{"compound": "MgCu2-type CaAl₂", "method": "vdW-DF3-opt2", "volume [Å³/atom]": 21, "measured": "volume = 21.49 Å³/atom (diffraction)"}
{"compound": "cubic TlI", "method": "RPBE", "volume [Å³/atom]": 44, "measured": "volume = 36.99 Å³/atom (diffraction)"}
{"compound": "VOCl", "space_group": "Pmmn", "method": "PBEsol", "volume [Å³/atom]": 16, "measured": "volume = 16.44 Å³/atom (diffraction)"}
{"compound": "BaV₂O₅(SeO₃)", "space_group": "No. 62", "method": "RPBE", "remark": "it relaxed far from the starting structure", "volume [Å³/atom]": 18, "measured": "volume = 14.02 Å³/atom (296 K, diffraction)"}
{"compound": "CrSb₂", "space_group": "No. 58", "method": "vdW-DF3-opt2", "volume [Å³/atom]": 23, "measured": "volume = 22.59 Å³/atom (diffraction)"}
{"compound": "trippkeite (CuAs₂O₄)", "method": "r2SCANh", "volume [Å³/atom]": 15, "measured": "volume = 14.69 Å³/atom (diffraction)"}
{"compound": "α-Sm", "space_group": "R-3m", "method": "HSEsol", "volume [Å³/atom]": 33, "measured": "volume = 33.12 Å³/atom (diffraction)"}
{"compound": "MoBr₃", "space_group": "No. 59", "method": "MACE-MPA-0 (a learned potential that was trained on PBE), at its own relaxed structure and not DFT's", "remark": "in space group P6_3/mcm", "volume [Å³/atom]": 32, "measured": "volume = 28.70 Å³/atom (298 K, diffraction)"}
{"compound": "MnP-type CrAs", "method": "r2SCAN+D3", "volume [Å³/atom]": 16, "measured": "volume = 15.57 Å³/atom (diffraction)"}
{"compound": "L12 ScRh₃", "method": "SCAN", "volume [Å³/atom]": 15, "measured": "volume = 14.81 Å³/atom (diffraction)"}
{"compound": "Mg₁₀Si₃O₁₄(OH)₄", "space_group": "No. 34", "method": "vdW-DF-cx", "volume [Å³/atom]": 9, "measured": "volume = 8.94 Å³/atom (diffraction)"}
{"compound": "Lu5Si3", "space_group": "P63/mcm", "method": "PBE0", "volume [Å³/atom]": 23, "measured": "volume = 22.35 Å³/atom (diffraction)"}
{"compound": "La₅Ge₃", "space_group": "No. 193", "method": "optB86b-vdW", "volume [Å³/atom]": 30}
{"compound": "K₂Cd(CN)₄", "space_group": "No. 227", "method": "PBE0", "volume [Å³/atom]": 25, "measured": "volume = 24.06 Å³/atom (diffraction)"}
{"compound": "C15 ZrMo2", "space_group": "Fd-3m", "method": "vdW-DF2", "volume [Å³/atom]": 19, "measured": "volume = 18.36 Å³/atom (diffraction)"}
{"compound": "InPS₄", "space_group": "No. 82", "method": "r2SCAN", "volume [Å³/atom]": 25, "measured": "volume = 23.87 Å³/atom (diffraction)"}
{"compound": "mullite-type Bi₂Ga₄O₉", "method": "SCAN", "volume [Å³/atom]": 13, "measured": "volume = 12.96 Å³/atom (diffraction)"}
{"compound": "hexagonal Pd₂Si", "method": "rev-vdW-DF2", "volume [Å³/atom]": 14, "measured": "volume = 13.94 Å³/atom (diffraction)"}
{"compound": "FeB-type TiSi", "space_group": "Pnma", "method": "MACE-MPA-0 (a learned potential that was trained on PBE), at its own relaxed structure and not DFT's", "volume [Å³/atom]": 15}
{"compound": "LuRh₂ Laves phase", "method": "optB86b-vdW", "volume [Å³/atom]": 17, "measured": "volume = 16.99 Å³/atom (diffraction)"}
{"compound": "monoclinic GeP", "space_group": "C2/m", "method": "HSE06", "remark": "it relaxed far from the starting structure", "volume [Å³/atom]": 25, "measured": "volume = 20.75 Å³/atom (90 K, diffraction)"}
{"compound": "Er2CdS4", "space_group": "Fd-3m", "method": "r2SCANh", "volume [Å³/atom]": 25, "measured": "volume = 24.42 Å³/atom (diffraction)"}
{"compound": "pyrite-type MnTe₂", "space_group": "No. 205", "method": "PBE+U", "volume [Å³/atom]": 29, "measured": "volume = 27.89 Å³/atom (diffraction)"}
{"compound": "LaVI₅O₁₆", "space_group": "No. 14", "method": "BLYP", "volume [Å³/atom]": 17, "measured": "volume = 15.52 Å³/atom (293 K, diffraction)"}